First-principles data

Compound  Method  Atomic volume [Å³/atom]  lab value
trigonal tellurium  r²SCAN+rVV10  34.2  volume 33.77 Å³/atom (diffraction)